Formula, Space group, System, measured, Theory, Remark, Result
monoclinic O8SmTlW2, "C2/c, monoclinic", -, volume = 13.82 Å³/atom (diffraction), DFT-r2SCAN, -, volume 13.7 Å^3/atom
monoclinic Ca3F40PbTi8, "Cm, monoclinic", (011) slab, -, DFT-r2SCAN, -, γ_surf 0.23 J/m2
rhombohedral Ba24LaO32Sr7, "R3m, rhombohedral", -, -, r²SCAN0, -, enthalpy of formation -2.77 eV atom⁻¹
orthorhombic Ca5Ga2N4, "Cmce, orthorhombic", V_N×, -, DFT-r2SCAN, -, total magnetic moment change ΔM upon vacancy formation 0.42 Bohr magnetons
triclinic Fe9Mn3Rh, "P1, triclinic", (03-2) slab, -, DFT-r2SCAN, -, γ_surf 2.37 J/m2
LiGdCu2P2, P-3m1, -, -, DFT-r2SCAN, -, mass per unit volume 6.46 g/cm^3; decomposition energy ΔEd (compound minus competing phases) -46 meV per atom; E_coh 4.26 eV atom⁻¹; N(EF) 0.05 per eV per atom
monoclinic Cs2S3Sn, "C2/m, monoclinic", -, -, PBE0, -, volume 37.8 Å^3/atom
rhombohedral Cu3DyS3, "R-3, rhombohedral", "temperature: 300, doping: 20", -, DFT-r2SCAN, -, conductivity effective mass at an electron concentration of 10²⁰ cm⁻³ and 300 K 0.82 m_0; n-type Fermi surface complexity factor Nv*K* at 10²⁰ cm⁻³ and 300 K 3.6; power factor S²σ at optimal electron doping at 300 K for a relaxation time of 10 fs 13.8 μW/(cm K²); maximum n-type power factor along the best axis at 300 K (τ = 10 fs) 14.7 μW/(cm K²); peak σS² along the most favorable axis relative to σS² along the least favorable axis at equal n-type doping (300 K) 1.2; hole m*_cond at p = 10²⁰ cm⁻³ and 300 K 0.72 m_0
Sc2W3Al2Si2, Pnma, -, -, DFT-r2SCAN, -, total magnetic moment per atom 0.00 μ_B/atom
cubic Ba6O8Th, "Fm-3m, cubic", -, -, "the study of doping limits (r²SCAN, against HSE06's band edges)", -, depth of the n-type pinning level below the bottom of the conduction band -0.18 eV
BaSrCaMoO6, F-43m, gap: HSE06, -, "the Bethe-Salpeter equation (on r²SCAN's bands, from HSE06's gap)", -, first optically allowed excitonic transition energy (using the HSE06 bandgap) 3.05 eV
orthorhombic Ni6TiZn5, "Cmmm, orthorhombic", "(021) slab, spin-unpolarized", -, DFT-r2SCAN, -, work function Φ 4.76 eV
rhombohedral Lu6O12W, "R-3, rhombohedral", -, -, r²SCAN+rVV10, -, volume 12.6 Å^3/atom
tetragonal Ag2Au3, "P4/m, tetragonal", -, -, r²SCAN+rVV10, -, enthalpy of formation -0.07 eV atom⁻¹
orthorhombic Cd3O4Zn, "Pmn21, orthorhombic", (120) slab, -, DFT-r2SCAN, -, γ_surf 0.98 J/m2
SmMoO4Cl, C2/m, -, -, DFT-HSE06, 4f levels left out, computed energy band gap 3.91 eV
orthorhombic LaNi4Si, "Cmmm, orthorhombic", -, -, DFT (LDA), -, modulus of rigidity 61 GPa; E 163 GPa
cubic HfPd3, "Pm-3m, cubic", -, -, DFT-r2SCAN, -, bulk elastic modulus 197 GPa
In2Si2O7, C2/m, interstitial N, -, "r²SCAN, against HSE06's band edges", -, "donor transition level below the conduction band minimum 2.72 eV; EA − EV 3.96 eV; min(ET − EV, EC − ET) for the deepest defect level 1.99 eV"
cubic CSc3Sn, "Pm-3m, cubic", -, -, DFT-r2SCAN, -, total magnetic moment per atom 0.00 μ_B/atom
triclinic Cs4P7S28SbSc4, "P1, triclinic", -, -, HSEsol, -, computed energy band gap 2.93 eV
monoclinic O32Pb16SnTi7, "Cm, monoclinic", -, -, r²SCANh, -, computed band-gap energy (incl. SOC) 3.20 eV; mass per unit volume 7.09 g/cm^3; decomposition energy ΔEd (compound minus competing phases) 124 meV per atom
Cu3Au-type Pt3Sc, -, -, -, r²SCAN+rVV10, -, modulus of rigidity 103 GPa; E 270 GPa
rhombohedral GdO2Sc, "R-3m, rhombohedral", B_i, -, DFT-r2SCAN, -, relaxation volume Ω_rel of an interstitial boron atom 3.7 Å3; change in total magnetization of the cell upon insertion of one B atom 2.37 Bohr magnetons
orthorhombic As3LaTh2, "Immm, orthorhombic", -, -, r²SCAN+rVV10, -, bulk elastic modulus 96 GPa
Pd3Tl2S2, R-3m, -, -, DFT-r2SCAN, -, volume 20.2 Å^3/atom
rhombohedral Gd2Zn17, "R-3m, rhombohedral", -, -, DFT-r2SCAN, -, maximum on-site magnetic moment 7.13 Bohr magnetons; magnetic polarization J 0.00 T; absolute spin polarisation at the Fermi level 0.00 %; energy advantage of parallel spin alignment over the best alternative arrangement -15 meV per magnetic atom
orthorhombic GeLa2Ni2, "Immm, orthorhombic", -, -, DFT-r2SCAN, -, volume 20.2 Å^3/atom
AgSn3Se4, Cmmm, (010) surface, -, RPBE, -, γ_surf 0.06 J/m2
NaLaMgWO6, C2/m, (20-1) surface, -, DFT-r2SCAN, -, γ_surf 1.09 J/m2
Ca3VN3, Cmcm, -, -, r²SCANh, -, total magnetic moment per atom 0.00 μ_B/atom
orthorhombic Eu2GaSi, "Amm2, orthorhombic", -, -, r²SCAN+rVV10, -, volume 26.0 Å^3/atom